With r2SCAN, we obtain for LiN (space group I-4m2) a formation energy per atom of -0.37 eV atom⁻¹. Calculations on cubic CoO (space group No. 225) with derived from harmonic phonons (r2SCAN+U, with PBEsol+U's Born charges) yield a harmonic volumetric phonon heat capacity ρc_v at 298 K calculated with r²SCAN+U of 3.57 MJ/(m³·K). With r2SCAN, we obtain for LiSbS2 (space group No. 43) a CBM effective mass of 0.37 m0. Calculations on radium tin phosphide (RaSn2P2) (space group No. 105) (temperature: 300) with Boltzmann equation in r2SCAN yield an average lattice thermal conductivity at 300 K (r2SCAN) of 0.54 W m-1 K-1. Calculations on calcium samarium aluminum oxide (CaSmAlO4) (space group No. 107) with r2SCAN (remark: 4f moments left out) yield a magnetization M of 0.00 Bohr magnetons per atom. With r2SCAN+rVV10, we obtain for Al5AsO9 (space group No. 36) a theoretical density of 3.47 g cm⁻³ and a crystal binding energy relative to isolated atoms of 6.15 eV atom⁻¹. With r2SCAN+rVV10, we obtain for lithium zinc silicide (Li4Zn5Si3) (space group No. 187) a theoretical density of 4.13 g cm⁻³, a decomposition energy ΔEd (compound minus competing phases) of 96 meV atom⁻¹, a crystal binding energy relative to isolated atoms of 2.56 eV atom⁻¹ and a density of states at the Fermi level of 0.21 per eV per atom. Calculations on lithium scandium bromide (LiScBr4) (space group No. 13) with r2SCAN yield a static dielectric constant ε0 of 11.4. With r2SCAN, we obtain for tin oxide (SnO2) (space group No. 87) a theoretical density of 5.53 g cm⁻³ and a crystal binding energy relative to isolated atoms of 4.74 eV atom⁻¹. When SnO2 (P42/mnm) is measured, the cohesive energy is 1381.1 kJ/mol (standard enthalpy of atomisation at 298 K). When SnO2 (cassiterite, P42/mnm) is measured, the density is 6.99 g/cm³ (gem-quality mineral). With HSE06, we obtain for NaGe3P3 (space group No. 26) a calculated lowest direct bandgap of 2.05 eV. With r2SCAN, we obtain for Th2CN (space group No. 123) a volume per atom of 18.4 Å³/atom. With r2SCAN, we obtain for K4Al3Si3O12Cl (space group P-43n) (remark: without LO-TO splitting) an ω_max(Γ) of 1113 cm-1. With r2SCAN+rVV10, we obtain for the Cs-Rb-Ag-Au compound Cs3RbAgAu3 (space group No. 166) a volume per atom of 36.6 Å³/atom. With DD-r2SCANH with spin-orbit coupling, we obtain for barium tin sulfide (BaSnS2) (space group No. 14) a calculated electronic band gap of 2.91 eV. Experimentally, it has a band gap of 2.4 eV (monoclinic). With r2SCAN, we obtain for La2Ge2NH (space group R3m) a magnetization M of 0.00 Bohr magnetons per atom. With r2SCAN, we obtain for rubidium iodide (RbI2) (space group No. 2) a DOS effective mass of electrons mde of 2.74 m0, a smallest principal value of the conduction-band effective mass tensor of 0.09 m0, a vertical energy gap from the conduction band edge to the next band up of 0.13 eV, a m*_DOS,h of 4.03 m0, a hole effective mass in the lightest direction of 1.10 m0 and a vertical energy spacing from the valence band edge to the next band below of 0.07 eV. Calculations on barium bismuth tin oxide (Ba2BiSnO6) (space group No. 225) with r2SCAN yield a minimum ħω_p over polarizations of 2.89 eV, an α_sol (flat surface) of 72 % and a daylight transmittance at a film thickness of 200 nm of 31 %. Calculations on yttrium osmium antimonide (YOs4Sb12) (space group No. 204) with r2SCAN yield a magnetization M of 0.00 Bohr magnetons per atom. Calculations on Mg3ScPS3 (space group P4/mmm) with HSE06 yield a calculated lowest direct bandgap of 0.26 eV, a theoretical density of 2.83 g cm⁻³ and a decomposition energy ΔEd (compound minus competing phases) of 32 meV atom⁻¹. With r2SCAN+rVV10, we obtain for 3R-TaS2 a formation energy per atom of -1.21 eV atom⁻¹. Experiment gives TaS2 (phase not stated) a formation enthalpy of -84.6 kcal/mol, or -1.22 eV/atom (298 K). With r2SCAN, we obtain for Li3Y2Co9O18 (space group C2/m) a formation energy per atom of -1.85 eV atom⁻¹. Calculations on potassium cadmium iodide (K2CdI4) (space group No. 4) with r2SCAN, at 0 K, by one route yield a spontaneous polarisation of 6.4 μC/cm². With HSE06, we obtain for barium mercury oxide (BaHgO2) (space group No. 166) a volume per atom of 23.9 Å³/atom. Experimentally, BaHgO2 (P6322) has a volume of 20.59 Å³/atom (diffraction). With PBE, we obtain for the Ti-Ta-Ru compound Ti2TaRu (space group No. 225) a formation energy per atom of -0.20 eV atom⁻¹.